First-principles data

We ran PET-OMat-S (machine-learned potential) on Mo2Sn3Pb in Fmm2, orthorhombic and found that its volume is 22 Å³ per atom.

Experimentally, Ba2MgMoO6 (Fm-3m) has a band gap of 2.7 eV (powder, diffuse reflectance). When Ba2MgMoO6 in Fm-3m, cubic is calculated with WC, the calculated smallest direct gap is 2.187 eV.

We ran HSE12s on Sr2SnPbSi in Pm, monoclinic (+2.4% equibiaxial strain in (010)) (remark: without LO-TO splitting) and found that its highest zone-center phonon frequency is 275 cm⁻¹.

We ran optB88-vdW on 4H-metallic silver (-1% equibiaxial strain in (0001)) (remark: without LO-TO splitting) and found that its highest zone-center phonon frequency is 182 cm⁻¹.

We ran HSE06 hybrid DFT on Li2Tl2STe3 in C2, monoclinic and found that its calculated band gap is 1.3 eV.

When V6Pd2CuAu in Amm2, orthorhombic (-3% [001] uniaxial strain, lateral dimensions fixed) is calculated with HSE06 hybrid DFT, the calculated band gap is 0.0 eV.

When Hg3In3AsP2Se3 in Cm, monoclinic is calculated with PET-OMat-S (machine-learned potential), the bulk modulus is 46 GPa.

We ran r2SCAN meta-GGA on Mg5Pd in P4/mmm, tetragonal and found that its resistivity at 300 K is 6 μΩ cm.

When Lu2SiSe in P4/mmm, tetragonal is calculated with r2SCAN meta-GGA, the density of states within about 0.2 eV of the Fermi level is 0.172 states/eV per atom, the mean Fermi velocity is 5.981 10⁵ m/s, the Drude plasma energy (mean over directions) is 3.031 eV, the Drude plasma energy (in the basal plane) is 2.993 eV, the Drude plasma energy (along c) is 3.105 eV and the resistivity times mean free path, ρλ (mean over directions) is 36.49 10⁻¹⁶ Ω m².

We ran HSE06 hybrid DFT on tricopper diphosphide in P-4m2, tetragonal and found that its calculated band gap is 0.0 eV.

When TiVAs in P4/nmm is calculated with r2SCAN meta-GGA, the resistivity times mean free path, ρλ (along c) is 31.02 10⁻¹⁶ Ω m².

When CuInBi in P63mc (on the lattice of AuInBi) is calculated with r2SCAN meta-GGA, the mean distance to the nearest neighbour is 2.803 Å and the mean distance from the Cu site to its 7 nearest neighbours is 2.890 Å.

We ran HSE06 hybrid DFT on ScInPbI6 in P312, trigonal (remark: without LO-TO splitting) and found that its highest zone-center phonon frequency is 197 cm⁻¹.

We ran MACE-MPA-0+D3(BJ) (machine-learned potential) on Be2Zn3S4Se in I-4m2 and found that its lowest optical phonon at the zone centre (negative if imaginary) is 70.58 cm⁻¹.

We ran PET-OMat-S (machine-learned potential) on Ga3Al3P2Sb4 in P3m1 (-1.5% uniaxial strain along [11-20]) and found that its energy relative to the unstrained cell is 1.627 meV/atom and its uniaxial stress, positive in tension is -1.257 GPa.

We ran HSE06 hybrid DFT on ScHf2Rh3 in P4/mmm, tetragonal and found that its volume is 17 Å³ per atom.

We ran PET-OMat-S (machine-learned potential) on TiIr2In in P4/mmm, tetragonal and found that its lowest optical phonon at the zone centre (negative if imaginary) is 23.15 cm⁻¹.

When monoclinic Cu2SiS3 in Cc is calculated with r2SCAN meta-GGA, the shortest distance from S to its first shell of neighbours is 2.098 Å and the longest distance from S to its first shell of neighbours is 2.325 Å.

In experiments on unstrained Ni (fcc, Fm-3m), the saturation moment per atom is 0.6 μB. We ran LDA (VWN) on hcp nickel (strained +3% in shear between [1-100] and [11-20]) and found that its net magnetic moment is 0.6 μB per atom.

We ran SCAN on VWRuC in P-6m2 and found that its formation energy is -0.2 eV per atom.

When Hf2V3Ni in R-3m, rhombohedral is calculated with optB88-vdW, the formation energy is -0.2 eV per atom.

When Cd2BeSSe2 in P3m1, trigonal is calculated with r2SCAN meta-GGA, the mean electron effective mass is 0.16 electron masses.

We ran DFT (PBEsol) on BaNi3Ag2 in P6/mmm, hexagonal (at the lattice parameters of BaPt3Ag2) (remark: without LO-TO splitting) and found that its highest zone-center phonon frequency is 166 cm⁻¹.

We ran r2SCAN meta-GGA on SbAsN2O2 in P1, triclinic and found that its mean electronic relative permittivity is 3.859 and its long-wavelength refractive index (mean over directions) is 1.964.

When Ni6SnPb in Cmmm is calculated with TM, the volume is 13 Å³ per atom.

We ran MACE-MPA-0 (machine-learned potential) on Cu2HgSnS2Se2 in Fmm2 and found that its volume is 24 Å³ per atom.

We ran DFT (PBEsol) on HfAuCuIn in F-43m, cubic and found that its lowest optical phonon at the zone centre (negative if imaginary) is 105.3 cm⁻¹, its electron-phonon coupling constant λ is 0.435 and its electrons' mean free path at 300 K is 6.645 nm.

We ran DFT (PBEsol) on CrMoSi4C6 in P3m1 and found that its volume is 11 Å³ per atom.

We ran DFT-LDA on L12 CrPd3 (ε_[001] = -1.5%, uniaxial) and found that its volume is 14 Å³ per atom.

We ran r2SCAN meta-GGA on Mo4C3Si in Pmm2, orthorhombic and found that its formation energy is 0.0 eV per atom.

We ran PET-MAD-S 1.6 (machine-learned potential) on LaPdSi in P6_3/mmc, hexagonal and found that its lowest optical phonon at the zone centre (negative if imaginary) is 68.76 cm⁻¹.

We ran HISS on In4AlP3Sb2 in Imm2, orthorhombic and found that its calculated smallest direct gap is 1.109 eV and its hole mass (harmonic mean over directions) is 0.190 m_e.